{"formula": "Cs2Ge2Cl3I3", "sg": "P-4m2", "xc": "DFT-PBE", "harmonic mean of the directional hole effective masses [mₑ]": 0.092}
{"formula": "rhombohedral RuCo", "sg": "R-3m, no. 166", "case": "+3.38% shear, axes [11-20] and [0001]", "xc": "DFT-PBEsol", "remark": "not the ground state; doubtful", "magnetic moment per atom [μB per atom]": 0.45}
{"formula": "wurtzite InAs", "sg": "P6_3mc, no. 186", "xc": "DFT-HSE06", "calculated direct gap Eg,dir [eV]": 0.246, "observed": "InAs (wurtzite, P63mc): band gap 0.44 eV (nanostructure, 300 K, polarized photocurrent spectroscopy)"}
{"formula": "monoclinic AgCrO2", "sg": "C2/m, no. 12", "case": "ε_biax = -2% in the (100) plane", "xc": "DFT-PBEsol", "remark": "doubtful", "harmonic mean of the directional hole effective masses [mₑ]": 0.922}